First-principles data

Formula  Space group  System  Functional  Remark  Result  experiment
Ba₂LaO₆Ta  C2/m, No. 12  -0.5% [100] uniaxial strain  DFT-PBEsol  -  volume per atom 15.8 Å³ per atom  -
Co₃Pd₂  P3̄m1, No. 164  -  DFT (LDA)  doubtful: it includes the strain energy of another functional's geometry  E_form 0.28 eV/atom  -
LaPd4Al2  I4/mmm  -  DFT-r2SCAN  -  unit-cell parameter a 6.683 Å; c 5.437 Å; ρ 8.460 g/cm³; mean NN distance 2.733 Å  -
MnZn₁₂  Im3̄, No. 204  -  mBEEF  -  magnetic moment 0.28 μB/atom  -
CCl₂F₂  Fdd2, No. 43  at 1 gigapascals  PBEsol+D3  -  calculated Eg^dir 5.767 eV  -
CeFTe  P6₃/mmc, No. 194  -  SevenNet-l3i5 (machine-learned potential)  -  volume per atom 22.7 Å³ per atom  -
Nb3B4  Immm  -  PET-OMat-S (machine-learned potential)  -  volume per atom 10.6 Å³ per atom  volume 10.97 Å³/atom (diffraction)
La2CoSiGe  Cm  -1.6% uniaxial strain along [100]  N12  -  average DOS within approximately ±0.2 eV of the Fermi level 0.839 states/eV per atom  -
Ta4VW  P4mm  -  DFT-r2SCAN  -  average DOS within approximately ±0.4 eV of the Fermi level 1.182 states/eV per atom  -
Hf₃Se₂Te₄  P3̄m1, No. 164  -  rVV10  -  stiffness matrix element C33 42.56 GPa; stiffness matrix element C44 12.54 GPa; ν_VRH 0.234  -
ReFe5Ni  R3m  -  MACE-MPA-0 (machine-learned potential)  -  E_form 0.15 eV/atom  -
Fe2CoPd3Ni2  R3m  at 3 GPa  DFT-PBEsol  -  magnetic moment 1.19 μB/atom  -